Simulation summary

optB88-vdW predicts that the (112̄0) surface of Ir₃Co (P6̄m2) (d_slab = 8.1 Å) has an electron work function of 4.59 eV.
HISS+SOC predicts that the (0001) surface of Rh₃Ga₂Al₂ (R3̄m) (d_slab = 13.5 Å) has a calculated band gap of 0.00 eV.
HISS predicts that the (100) surface of BaAg₂GeS₄ (I222) (d_slab = 10.0 Å) (remark: doubtful: a label or description may not fit the structure that was computed) has a calculated lowest direct bandgap of 2.594 eV.
r2SCANh predicts that CuAlCl₄ (Pna2₁) has a calculated largest E_g near the Fermi energy of 4.124 eV and a calculated energy of the lowest unoccupied state relative to the highest occupied state of 4.124 eV. Experiment gives CuAlCl4 (P-42c) an optical gap of 4.39 eV (powder, diffuse reflectance).